Calculated properties

formula	symmetry	case	theory	result	lab value
TaOs2Al	Fm-3m	(110) surface, 6.5 Å film	DFT-PBEsol	near-Fermi-level density of states (DOS, window half-width ≈ 0.2 eV) 0.823 states/eV per atom	-
Si2GeN4	P21/m	(010) surface, 7.4 Å film	DFT-PBEsol	ionization energy 5.9 eV	-
YSc₂AlN₄(112̄0) surface	R3m, no. 160	thickness t = 4.7 Å	DFT (LDA)	ionization energy 3.8 eV	-
WSSe	P3̄m1, no. 164	two-dimensional crystal, 2 layers thick	LDA (VWN)	calculated band gap 1.0 eV	WSSe (P3m1): optical gap 1.84 eV (film, 1 layer, photoluminescence band centre)
InGaS₃	R3c, no. 161	-	PW91	average volume per atom 21 A^3/atom	-
CoCuSi₂(010) surface	Pmn2₁, no. 31	thickness t = 5.2 Å	PET-OMat-S (machine-learned potential)	surface energy γ 1.7 J/m^2	-
MgV2O6	C2/m	(010) surface, 3.5 Å film	DFT-r2SCAN	average nearest-neighbour interatomic distance 1.723 Å; film thickness (nucleus to nucleus) 2.698 Å; minimum interatomic distance 1.659 Å	-
stishovite (SiO2)	P42/mnm	-	HSE06@PBE	calculated band gap 7.5 eV	optical gap 8.75 eV (single crystal, 290 K, optical absorption threshold)